Calculated properties

Task: estimate the DFT (LDA) result for HfSi (Cmcm).
Answer: mean density of states in a window of roughly ±0.4 eV centred on EF 0.370 states/eV per atom

Q: What does DFT-PBE give for Hf2ZrNb3N6 (P3m1)?
A: The mean density of states in a window of roughly ±0.4 eV centred on EF is 0.376 states/eV per atom.

Q: What does MACE-MPA-0 (machine-learned potential) give for Pb2HfTiO6 (Amm2)?
A: The min. optical phonon freq. at Γ (imag. as negative) is -66.14 cm^-1.

Q: What does DFT-PBEsol give for Sr2TiMnTe6 (P-3m1)?
A: The net magnetization is 0.3 Bohr magnetons per atom.

Task: estimate the MACE-MPA-0 (machine-learned potential) result for NiW3 (Fm-3m).
Answer: cell volume per atom 15 Å3/atom

Task: estimate the PET-MAD-S 1.6 (machine-learned potential) result for NbP (I41md).
Answer: bulk modulus B 169 GPa
When NbP (I41md) is measured, the bulk modulus is 207 GPa (synchrotron XRD in a diamond anvil cell).

Q: What does DFT-PBEsol give for Hf2RuNi (Immm) (remark: doubtful: it includes the strain energy of another functional's geometry)?
A: The relative energy vs. P4/mmm ordering is 18.58 meV/atom.

Task: estimate the DFT-r2SCAN result for cotunnite-type BaI2 (+4.5% biaxial strain in the (001) plane).
Answer: min. optical phonon freq. at Γ (imag. as negative) 19.03 cm^-1

Q: What does DFT-PBE give for K2HgAs (P63/mmc) (-1% biaxial strain in the (10-10) plane)?
A: The mean density of states in a window of roughly ±0.2 eV centred on EF is 0.486 states/eV per atom.

Task: estimate the DFT-PBE result for InB2P3 (R3).
Answer: electron effective mass 0.38 m_e

Q: What does DFT-PBE give for delafossite CuInO2?
A: The electron effective mass is 0.50 m_e.

Q: What does optB88-vdW give for ordered MoS1.75Se0.25 (P3m1) (-1% biaxial strain in the (0001) plane)?
A: The reciprocal of the direction-averaged inverse hole effective mass is 1.046 m_e.